Simulation summary

crystal; space group; case; functional; remark; result; experiment
Cr; Im-3m, #229; vanadium on a lattice site, 1 of 32 replaced; r2SCAN+rVV10; -; substitutional energy -0.4 eV; -
InSiS3; P-31m, #162; aluminum substituting for silicon (AlSi), 1 of 6 replaced; HSE06+D3(BJ); -; "calculated maximum bandgap in the neighbourhood of the Fermi energy 0.958 eV; calculated energy gap between occupied and unoccupied states 0.958 eV; total magnetization of the cell 1 Bohr magnetons; maximum local spin moment 0.149 Bohr magnetons"; -
Sn3P4; R-3m; neutral P-on-Sn antisite (3-fold site), 28-atom cell, Sn-rich; GGA-PBEsol; -; E_form 0.6 eV; -
delafossite PdCoO2; -; -; PBEsol+DMFT; -; "highest long-lived on-site d-electron moment in the paramagnetic (PM) phase 0.091 Bohr magnetons; maximum instantaneous local moment of a d shell 1.032 Bohr magnetons"; -
Ag6Cu5Al; Amm2, #38; neutral interstitial oxygen (O_i), 36-atom supercell; HSE06 hybrid DFT; -; density of states within about 0.4 eV of the Fermi energy 0.227 states/eV per atom; -
ZrTaSe4; P-3m1, #164; bromine substituting for selenium (BrSe) (next to 3 Ta), 1 of 16 replaced; r2SCAN+D3(BJ); -; "unit cell dimension a 3.665 Å; lattice parameter c 12.44 Å; ⟨d⟩ from the doped site to its 3 NNs 2.864 Å; volume change per atom 2.054 %"; -
Rh2AgZn3(101) slab; P4/mmm, #123; d_slab = 11.5 Å; r2SCAN+SOC; -; E_surf 1.8 J/m2; -
ScTe; P63/mmc; Br substituting for Te (site 2 of 2), 1 in 16; r2SCAN+D3(BJ); -; density of states within about 0.4 eV of the Fermi energy 0.667 states/eV per atom; -
RuIr2Cu2Al4; C2; Fe substituting for Ru, 1 in 4; r2SCAN meta-GGA; -; substitutional energy -0.6 eV; -
Sc3Cu4Si2(10-10) slab; P-62m, #189; d_slab = 11.0 Å; r2SCAN meta-GGA; -; density of states within about 0.2 eV of the Fermi energy 0.535 states/eV per atom; -
Hf2TaSe6; -; freestanding sheet; r2SCAN meta-GGA; -; work function Φ 5.0 eV; -
Ag2WSe4; -; freestanding sheet; HSE06 hybrid DFT; -; EA 3.7 eV; -
La2Pd2Pt2AgGa3; I212121, #24; -; GGA-PBEsol; -; formation energy per atom -0.8 eV per atom; -
Rb2TiBr4I2(010) slab; C2/m, #12; d_slab = 11.2 Å; AM05; doubtful: it includes the strain energy of another functional's geometry; E_surf 0.1 J/m2; -
Hf3ZrNb2V2N8; P1, #1; -; r2SCAN+rVV10; doubtful: it includes the strain energy of another functional's geometry; mixing energy relative to Hf2NbVN4 and Zr2NbVN4 in the Cm structure -2.032 meV per atom; -
Nb8Mn(100) slab; I4/mmm, #139; d_slab = 4.8 Å; optPBE-vdW; -; work function Φ 3.9 eV; -
VTeSe4; C2/m; -; PBEsol+DMFT; -; "highest long-lived on-site d-electron moment in the paramagnetic (PM) phase 1.455 Bohr magnetons; maximum instantaneous local moment of a d shell 2.193 Bohr magnetons; effective mass enhancement 2.598"; -
Eu5Pd2(001) slab; C2/c, #15; d_slab = 11.4 Å; GGA-PBEsol; -; E_surf 0.8 J/m2; -
ZrPt2Si2; P4/nmm, #129; neutral interstitial zirconium (Zr_i), 40-atom supercell; DFT-LDA; -; density of states within about 0.4 eV of the Fermi energy 0.451 states/eV per atom; -
Ag2GeS3(100) slab; Imm2, #44; d_slab = 7.6 Å; HSE06 hybrid DFT; -; calculated smallest valence-to-conduction band gap at the same k-point 2.410 eV; bulk Ag2GeS3 (Cmc21): smallest direct gap = 2.13 eV (powder, UV-vis diffuse reflectance)
Mn6Fe6Pt2CoNi; I4mm, #107; -; TASK; -; "density of states within about 0.4 eV of the Fermi energy 0.663 states/eV per atom; spin polarization near the Fermi level -62.60 %; maximum local spin moment 3.882 Bohr magnetons"; -
SrAg2Zn(11-20) slab; R-3m, #166; d_slab = 9.1 Å; HSE06 hybrid DFT; -; density of states within about 0.2 eV of the Fermi energy 0.329 states/eV per atom; -
MnBiVO5; P1, #1; chromium substituting for manganese (Cr_Mn), 1 of 4 replaced; DD-r2SCANH; -; "calculated maximum bandgap in the neighbourhood of the Fermi energy 2.513 eV; calculated energy gap between occupied and unoccupied states 2.513 eV; total magnetization of the cell 1 Bohr magnetons; maximum local spin moment 4.385 Bohr magnetons"; undoped MnBiVO5 (P-1): band gap = 1.8 eV (powder, diffuse reflectance)
Bi2SSe2(001) slab; Pnma, #62; d_slab = 5.8 Å; HISS; -; calculated smallest valence-to-conduction band gap at the same k-point 1.683 eV; -
Ta3Nb3Pt2; R32; (10-10) surface, 8.4 Å film; HSE06 hybrid DFT; -; density of states within about 0.2 eV of the Fermi energy 0.726 states/eV per atom; -
Mg4HfAg5; P4/mmm; (110) surface, 9.0 Å film; r2SCAN meta-GGA; -; work function Φ 4.0 eV; -
Mg4Pd5Cu; P4/mmm; -; r2SCAN meta-GGA; -; "unit cell dimension a 3.171 Å; lattice parameter c 15.04 Å; mass per unit volume 7.607 g/cm3; average nearest-neighbor distance 2.687 Å; minimum atomic pair distance r_min 2.635 Å"; -
YZr3C2S2(11-20) slab; P3m1, #156; d_slab = 8.6 Å; N12; -; work function Φ 2.8 eV; -
NdCo2B2; I4/mmm; -; GGA-PBEsol; -; "unit cell dimension a 3.534 Å; lattice parameter c 9.634 Å; mass per unit volume 7.831 g/cm3; average nearest-neighbor distance 2.166 Å; minimum atomic pair distance r_min 1.975 Å"; a = 3.594 Å (298 K)
RhPd8; I4/mmm, #139; -; AM05; -; density of states within about 0.4 eV of the Fermi energy 1.820 states/eV per atom; -
InCl3; -; freestanding sheet; HSE06 hybrid DFT; -; calculated energy gap 5.4 eV; -
HfPdZn4; P4/mmm; neutral Pd-on-Zn antisite (13-fold site), 24-atom cell, from the pure elements; GGA-PBEsol; -; E_form -0.9 eV; -